Simulation summary

We ran PBE+D3(BJ) on KAgSnF6 (space group F-43m) and found that its lowest optical phonon at the zone centre (negative if imaginary) is -84.35 cm⁻¹.
When InAl2P3 (space group P3m1) (under uniaxial strain of +1% in the [1-100] direction) is calculated with GGA-PBE, the mean transverse strain is -0.250 %.
When ordered Ge0.5Sn0.5O2 (space group Cmmm) is calculated with GGA-PBE, the calculated smallest direct gap is 0.234 eV.
When ordered LiTa0.5Nb0.5O3 (space group Fm-3m) is calculated with GGA-PBEsol (remark: doubtful), the hole mass (harmonic mean over directions) is 1.619 m_e.
When a two-dimensional (2D) nanosheet of ordered Hf0.5Ti0.5SeTe is calculated with r²SCAN, the density of states within about 0.2 eV of the Fermi level is 0.331 states/eV per atom.
When dipotassium triselenide (space group Cmc21) ((010) biaxial strain, ε = -2%) is calculated with CHGNet 0.3.0 (machine-learned potential) (remark: doubtful: it relaxed to a cell whose proportions differ from the given one's by over 8%), the volume is 32.7 Å³/atom. In experiments on unstrained K2Se3 (Cmc21), the volume is 30.89 Å³/atom (diffraction).
When AlB2-type VB2 (space group P6/mmm) (-2% biaxial strain in the (0001) plane) is calculated with GGA-PBEsol, the volume is 7.4 Å³/atom. In experiments on unstrained VB2 (P6/mmm), the volume is 7.93 Å³/atom (295 K, diffraction).
When VTiSSe3 (space group P3m1) is calculated with rev-vdW-DF2, the volume is 19.9 Å³/atom.
We ran GGA-PBEsol on InAlN2 (space group P3m1) (at 20 GPa) and found that its calculated smallest direct gap is 1.172 eV. In the lab, Al0.5In0.5N (alloy, wurtzite, P63mc) shows an optical gap of 2.56 eV (film, sputtered on sapphire, degenerate n-type 10^20-10^21 cm-3, Burstein-Moss shifted).
We ran r²SCAN on ordered SiS0.25Se1.75 (space group C2) and found that its hole mass (harmonic mean over directions) is 1.048 m_e.
When tin monoarsenide (space group R3m) (in the BiAs lattice) is calculated with MACE-MPA-0 (machine-learned potential) (remark: doubtful: it relaxed to a cell whose proportions differ from the given one's by over 8%), the lowest optical phonon at the zone centre (negative if imaginary) is 141.8 cm⁻¹.
We ran WC on Sr2TiTaO6 (space group P4/mmm) (under uniaxial strain of +3% in the [100] direction) and found that its volume is 12.7 Å³/atom.